Simulation summary

* Pt2AlGe (space group P21/c), (100) surface: PBEsol work function 4.66 eV
* Ti₃CrC₄ (space group I4/mmm): r²SCAN formation enthalpy -0.68 eV/atom
* Nb2Mn2FeAl (space group Cmcm): r²SCAN formation enthalpy -0.17 eV/atom
* CaTbScO₄ (space group Pnma): HSE06 (remark: 4f levels left out) calculated energy gap 5.01 eV
* MnV₂O₇ (space group C2/c): r2SCAN+U site magnetic moment (max.) 2.56 μ_B, magnetisation μ_0M 0.00 T, FM stabilisation energy against the most favourable competing order -6 meV per magnetic atom
* K2Os2O9 (space group P-1), neutral O vacancy, O-rich: r²SCAN formation enthalpy 0.45 eV
* MgBeTe₂ (space group I4̄2d): HSE06 calculated direct band gap 2.87 eV
* Nb₂OsB₂ (space group P4/mnc), (212) facet: r²SCAN work function 4.34 eV
* AcAl₂ (space group P6/mmm): PBEsol bulk elastic modulus 60 GPa
* CoNi₂Ga₄ (space group I4/mmm): r²SCAN net magnetic moment μ 0.17 Bohr magnetons per atom
* GaZr₂AsTeS (space group P4̄m2), (001) facet: r²SCAN (remark: on (001), nearest to Zr) final-state energy for H₂ dissociation onto adjacent sites (r2SCAN) 1.76 eV
* Zn₂Mn₂GaRhO₈ (space group P4₃2₁2): r²SCAN bulk elastic modulus 183 GPa
* BeAl2GeAs4 (space group I-42m), (103) surface: r²SCAN surface energy 0.99 J m-2
* SrIr₂ (space group P6₃/mmc): r²SCAN volume 18.9 A^3/atom
* KCuS (space group Pnma): r2SCAN+rVV10 mass density 2.61 g/cm^3, ΔE vs. competing phases 24 meV per atom, crystal binding energy relative to isolated atoms 3.54 eV/atom
* CoSn-type RhPb: r²SCAN bulk elastic modulus 125 GPa
* K₂SbOF₅ (space group P3₁), (101̄0) facet: r2SCAN+rVV10 surface energy 0.32 J m-2
* orthorhombic Sr2Ge (space group Pnma), (111) surface: r²SCAN (remark: on (111), C next to Sr, H to Ge and Sr) activation barrier E_a for dissociative adsorption of CH₄(g) calculated with the r2SCAN functional 0.80 eV, CH₄ dissociation barrier relative to the adsorbed molecule at the r2SCAN level 0.97 eV, r2SCAN saddle-point energy for CH₄ dissociation 0.80 eV, final-state energy for CH₄ dissociation onto adjacent sites (r2SCAN) -0.56 eV
* PdSb₂(PO₄)₂(P₂O₇)₂ (space group R3̄): r2SCAN+rVV10 volume 12.5 A^3/atom
* Ti₂AgC (space group P3̄m1): r²SCAN ΔE vs. competing phases 38 meV per atom, DOS(E_F) 0.49 per eV per atom
* Sb₂O(SO₄)(TeO₃) (space group P1̄): G0W0 with the Bethe-Salpeter equation (from r2SCAN) (remark: estimated for the indirect exciton, with the direct one at 4.92 eV) calculated optical bandgap at the G0W0/BSE level 4.70 eV
* BaGd7Sc8O15F (space group Cm): r²SCAN mass density 5.36 g/cm^3, ΔE vs. competing phases 152 meV per atom, crystal binding energy relative to isolated atoms 6.34 eV/atom
* MoO₂ (space group R3m): r2SCAN+rVV10 volume 11.2 A^3/atom; vs experiment: MoO2 (P21/c): volume 10.83 Å³/atom (diffraction)
* Rb₂HgCd₂Te₄ (space group Ibam), (001) facet: r2SCAN+rVV10 surface energy 0.27 J m-2
* CaMn(BO₃)₂ (space group R3̄): r²SCAN volume 10.0 A^3/atom
* Pt₈PTe₇ (space group R3m), (0001) facet: the study of adsorption in HSE06 (starting from r2SCAN's structures) (remark: on one of two sides that nearly tie) CO adsorption energy (HSE06) 0.02 eV, HSE06 adsorption energy difference E_ads(H) − E_ads(CO) -0.27 eV
* Al7TiV7BO28 (space group P1): HSE06 volume 11.1 A^3/atom
* Sr₅Ni₈Co₁₀O₃₆ (space group P1̄): r2SCAN+U formation enthalpy -1.45 eV/atom
* CdZn₃Be₄Se₈ (space group Pm): r²SCAN calculated energy gap 2.67 eV
* NaTi₇N₈ (space group Fm3̄m): r²SCAN formation enthalpy -1.75 eV/atom
* Cs₃RbPtTe (space group Pmn2₁), (112) facet: r2SCAN+rVV10 surface energy 0.32 J m-2
* Gd₂CrMo₂O₁₂ (space group Pba2): r²SCAN (remark: the magnetic order is undecided) net magnetic moment μ 0.00 Bohr magnetons per atom